Crystal & Space group & Case & Theory & Remark & Result & experiment \\
\hline
potassium scandium oxide (KScO2) & R-3m & uniaxially strained by +3% along [1-100], zero transverse strain & mBJ & - & calculated energy gap 5.17 eV & - \\
Zr5CN4 & C2/m & +3% (001) biaxial strain & LAK & - & volume 13.1 A^3/atom & - \\
niobium tungsten oxide (Nb3WO8) & P2/m & uniaxially strained by -3% along [010], zero transverse strain & PET-MAD-S 1.6 (machine-learned potential) & - & strain energy Es 11.24 meV per atom; uniaxial stress σ (positive in tension) -10.88 GPa & - \\
Ge2Bi2Te5 & Cm & -0.8% (001) biaxial strain & DFT (PBEsol) & - & strain energy Es 1.236 meV per atom; avg. in-plane stress (+ = tension) -0.805 GPa & - \\
B2 AlRu & Pm-3m & - & DFT-LDA & - & N(E) within ~0.2 eV of EF 0.753 states/eV per atom; average vF 5.809 10⁵ m/s & - \\
zirconium platinum sulfide (ZrPtS4) & P2/m & - & HSE06 hybrid DFT & - & calculated energy gap 1.24 eV & - \\
AlB5N4P2 & P3m1 & - & DFT-LDA & - & CBM effective mass 0.82 m0 & - \\
hafnium zirconium sulfide (HfZrS4) & P-3m1 & -1.6% (0001) biaxial strain & HSEsol & - & calculated minimum direct band gap 2.348 eV & - \\
sodium lanthanum gold oxide (NaLaAu4O8) & I-4 & - & DFT (PBEsol) & - & density 9.550 g cm⁻³; mean NN distance 2.076 Å; lattice parameter along the a axis 6.087 Å; c-axis length 10.12 Å; average Na-site bond length (8 nearest neighbors) 2.583 Å & - \\
2H-WSe2 & - & -4.5% (0001) biaxial strain & GW (G₀W₀@PBE) & - & calculated energy gap 1.10 eV & WSe2 (P63/mmc): band gap 1.2 eV (n-type) \\
spinel MgCo2O4 & - & - & DFT (PBE) & - & density 5.023 g cm⁻³; mean NN distance 1.938 Å; lattice parameter along the a axis 8.170 Å; average Co-site bond length (6 nearest neighbors) 1.932 Å & a = 8.13 Å (H1_1 (spinel type), diffraction) \\
hafnium tungsten nitride (HfW2N3) & P-3m1 & - & r2SCAN meta-GGA & - & N(E) within ~0.2 eV of EF 0.366 states/eV per atom & - \\
Sc2Al intermetallic & P6_3/mmc & - & WC & - & calculated energy gap 0.00 eV & - \\
Pb2InSbO6 & P4/mmm & - & MACE-MPA-0 (machine-learned potential) & - & volume 14.4 A^3/atom & - \\
InGa3N3As & Cm & - & GFN1-xTB (tight binding) & without LO-TO splitting & ω_max(Γ) 452 1/cm & - \\
VNF & Cmmm & at the lattice parameters of NbNF & r2SCAN meta-GGA & - & N(E) within ~0.2 eV of EF 0.069 states/eV per atom; spin polarization around the Fermi energy 100 %; max. atomic spin moment ms 1.448 μB & - \\
AuCu3Sn4 & P-6m2 & +5.4% shear strain between [1-100] and [0001] & PET-OMAD-S (machine-learned potential) & - & strain energy Es 7.482 meV per atom; shearing stress (τ) 2.273 GPa & - \\
GeS & - & sheet & HSE06 hybrid DFT & - & calculated energy gap 1.82 eV & - \\
Sr2AlSbO6 & Fm-3m & - & DFT (PBEsol) & - & CBM effective mass 0.30 m0 & - \\
NaCl-type TlI & - & +0.5% (001) biaxial strain & DFT (PBE) & without LO-TO splitting & ω_max(Γ) 42 1/cm & unstrained TlI (CsCl type, Pm-3m): zone-centre TO phonon 53 cm⁻¹ (infrared absorption) \\
Cd3SSe2 & I-4m2 & - & revPBE+D3(BJ) & - & volume 27.6 A^3/atom & - \\
AgCu & P3m1 & - & DFT (PBEsol) & - & lattice parameter along the a axis 2.742 Å; c-axis length 8.727 Å; density 10.02 g cm⁻³; mean NN distance 2.591 Å & AgCu (amorphous): density 9.75 g/cm³ (metallic glass) \\
titanium vanadium oxide (Ti3VO6) & R3 & - & MACE-MPA-0 (machine-learned potential) & - & minimum optical phonon frequency ω_min at the Γ point (imaginary modes negative) 128.2 1/cm & - \\
MoSSe & P-6m2 & -1.6% uniaxial strain along [1-100] & CHGNet 0.3.0+D3(BJ) (machine-learned potential) & - & volume 18.4 A^3/atom & - \\
GeSi2C2Sn & Imm2 & - & DFT (PBEsol) & - & N(E) within ~0.2 eV of EF 0.255 states/eV per atom & - \\
monoclinic HfO2 & P21/c & -3% uniaxial strain along [001], other dimensions held & DFT (PBEsol) & - & mean NN distance 2.055 Å; shortest Hf nearest-neighbour distance 2.028 Å; first-shell Hf bond distance (max.) 2.179 Å & - \\
titanium platinum nickel silicide (Ti2PtNiSi4) & Pm & - & MACE-MPA-0 (machine-learned potential) & - & volume 14.7 A^3/atom & - \\
SbGaSe2Te & - & two-dimensional (2D) nanosheet & DFT (PBEsol) & - & calculated energy gap 0.00 eV & - \\
indium telluride (InTe) & P6_3/mmc & - & PBEsol+D3(BJ) & - & volume 33.2 A^3/atom & InTe (Fm-3m): volume 29.22 Å³/atom (diffraction) \\
magnesium zinc oxide (MgZn2O3) & Cmc2_1 & -2% (010) biaxial strain & DFT (PBE) & - & CBM effective mass 0.24 m0 & - \\
Ru2CoPtAl4 & Cmmm & - & r²SCAN+rVV10 & - & total magnetic moment per atom 0.06 μB per atom & - \\
LiH2OCl & Cmcm & -0.75% (100) biaxial strain & DFT (PBE) & - & strain energy Es 0.217 meV per atom; avg. in-plane stress (+ = tension) -0.417 GPa & - \\